Calculated properties

1. Cs2ThCl6 in Fm-3m, (111) surface, 6.2 Å film: HSEsol calculated band gap 6.63 eV
2. monoclinic Mg4Hg6Te5S3Se2 in No. 5: HSE12 calculated band gap 1.08 eV
3. HgAsP in P3m1, (11-20) surface, 7.0 Å film: PBEsol calculated band gap 0.22 eV
4. orthorhombic lanthanum triiodide in No. 63, 2D sheet, 3-layer: HISS calculated band gap 3.07 eV [experiment: bulk LaI3 (Cmcm): band gap = 3.3 eV]
5. orthorhombic BaCaMg2P2H2 in No. 74: HSE06 calculated band gap 2.08 eV
6. orthorhombic BaIrIn2(001) surface in No. 63, film 8.1 angstroms in thickness: PBEsol calculated band gap 0.00 eV
7. triclinic Mo3FeS4 in No. 2: HSE06 calculated band gap 1.00 eV
8. monoclinic Na5HF4 in No. 12: HSE06 calculated band gap 5.79 eV